DFT results

PET-OMat-S (machine-learned potential) predicts that triclinic Ga<sub>2</sub>MgAg<sub>2</sub>Y<sub>2</sub> (space group P-1, #2) (chemically ordered, C2/m) has a cell volume per atom of 21.4 A^3/atom.
DFT (r2SCAN) gives orthorhombic Pd<sub>3</sub>Ag<sub>5</sub> (space group Amm2, #38) a cell volume per atom of 16.3 A^3/atom.
SevenNet-0+D3(BJ) (machine-learned potential) gives Mg2InSbO6 (space group R3) a cell volume per atom of 11.4 A^3/atom.
HSE03 predicts that tetragonal Al<sub>3</sub>AgFe<sub>2</sub> (space group P4/mmm, #123) has a cell volume per atom of 13.2 A^3/atom.
DFT (r2SCAN) gives Mn2FeIr2CoGa2 (space group P-4m2) (remark: doubtful) a cell volume per atom of 13.3 A^3/atom.
DFT-PBEsol gives Li2Ba2AsBi (space group Ama2) a cell volume per atom of 29.3 A^3/atom.
hybrid DFT (HSE06) gives orthorhombic Al<sub>3</sub>InPAs<sub>3</sub> (space group Pmm2, #25) a cell volume per atom of 23.5 A^3/atom.
Experimentally, ZrSi2 (Cmcm) has a volume of 16.79 Å³/atom (diffraction). DFT-PBEsol gives orthorhombic ZrSi<sub>2</sub> (space group Cmcm, #63) a cell volume per atom of 16.3 A^3/atom.
PET-OMAD-S (machine-learned potential) predicts that AgIn (space group P4mm) (started as P4mm) has a cell volume per atom of 20.1 A^3/atom.
DFT (LDA) predicts that monoclinic PdPt<sub>2</sub>IrSi<sub>4</sub> (space group Pm, #6) has a cell volume per atom of 14.4 A^3/atom.
LAK predicts that tetragonal YGe<sub>2</sub>TaO<sub>8</sub> (space group I-4m2, #119) (+1.5% [001] uniaxial strain) has a cell volume per atom of 12.2 A^3/atom.
DFT-PBEsol predicts that As2TeO6 (space group Aea2) has a cell volume per atom of 13.3 A^3/atom.
DFT-PBEsol gives Hf4Mn2Ir4NiPtAl4 (space group I-42m) a cell volume per atom of 14.8 A^3/atom.
rVV10 predicts that tetragonal CSe<sub>2</sub> (space group P4<sub>2</sub>/mnm, #136) has a cell volume per atom of 29.8 A^3/atom.
DFT-PBEsol gives monoclinic AlGaInScAs<sub>4</sub> (space group Pm, #6) (pressure: 0.5 GPa) a cell volume per atom of 25.2 A^3/atom.
vdW-DF-cx predicts that Pb2Zn2S3Te (space group Amm2) (at 3 GPa) has a cell volume per atom of 25.9 A^3/atom.
hybrid DFT (HSE06) gives trigonal Al<sub>3</sub>RhNi<sub>2</sub> (space group P3m1, #156) a cell volume per atom of 13.1 A^3/atom.
In the lab, unstrained Mg (P63/mmc) shows a volume of 23.79 Å³/atom (diffraction). DFT (r2SCAN) gives hexagonal close-packed Mg ((0001) biaxial strain, ε = +1%) (remark: doubtful: the k-mesh, or the interpolation on it, may be too coarse) a cell volume per atom of 22.8 A^3/atom.
DFT (r2SCAN) gives hexagonal Sc<sub>5</sub>Ge<sub>3</sub> (space group P6<sub>3</sub>/mcm, #193) a cell volume per atom of 20.1 A^3/atom.
In the lab, ZnAg2SiO4 (Pc) shows a volume of 12.98 Å³/atom (diffraction). DFT (r2SCAN) predicts that tetragonal ZnAg<sub>2</sub>SiO<sub>4</sub> (space group I-4, #82) has a cell volume per atom of 12.9 A^3/atom.
PET-MAD-S 1.6 (machine-learned potential) predicts that YZnSn2 (space group P4/nmm) has a cell volume per atom of 23.3 A^3/atom.
hybrid DFT (HSE06) predicts that monoclinic Au<sub>2</sub>NaK<sub>3</sub>As<sub>2</sub> (space group Pm, #6) (pressure: 8 GPa) has a cell volume per atom of 23.2 A^3/atom.
r2SCAN+D3(BJ) gives triclinic CH<sub>3</sub>F<sub>2</sub>NOS (space group P-1, #2) a cell volume per atom of 11.1 A^3/atom.
PET-MAD-S 1.6+D3(BJ) (machine-learned potential) gives rhombohedral Hg<sub>3</sub>Cd<sub>2</sub>S<sub>5</sub> (space group R3m, #160) a cell volume per atom of 25.4 A^3/atom.
In experiments on unstrained WBi2O6 (C2/m), the volume is 14.40 Å³/atom (diffraction). DFT-PBEsol gives monoclinic WBi<sub>2</sub>O<sub>6</sub> (space group C2/m, #12) ((100) biaxial strain, ε = -3%) a cell volume per atom of 13.4 A^3/atom.
EAM (force field) gives Au3Cu7 (space group C2/m) (+1.2% uniaxial strain along [100]) a cell volume per atom of 13.2 A^3/atom.
hybrid DFT (HSE06) predicts that trigonal Ta<sub>2</sub>Na<sub>2</sub>Se<sub>3</sub>S (space group P3m1, #156) ((0001) biaxial strain, ε = +1%) has a cell volume per atom of 19.6 A^3/atom.
DFT-PBEsol predicts that Lu2Sc6SbAs7 (space group Imm2) (+2% uniaxial strain along [010]) has a cell volume per atom of 21.3 A^3/atom.
DFT-PBEsol predicts that rhombohedral PbCd<sub>6</sub>S<sub>3</sub>Te<sub>4</sub> (space group R3m, #160) has a cell volume per atom of 31.1 A^3/atom.
PET-OMat-S (machine-learned potential) gives CrSn2O6 (space group P42/mnm) a cell volume per atom of 11.7 A^3/atom.
DFT (r2SCAN) predicts that tetragonal SnPtRhSc (space group I-4m2, #119) ((110) biaxial strain, ε = +4.5%) has a cell volume per atom of 18.1 A^3/atom.
r2SCAN+D3(BJ)-ATM predicts that tetragonal CTe<sub>2</sub> (space group P4<sub>2</sub>/mnm, #136) (pressure: 1 GPa) has a cell volume per atom of 33.2 A^3/atom.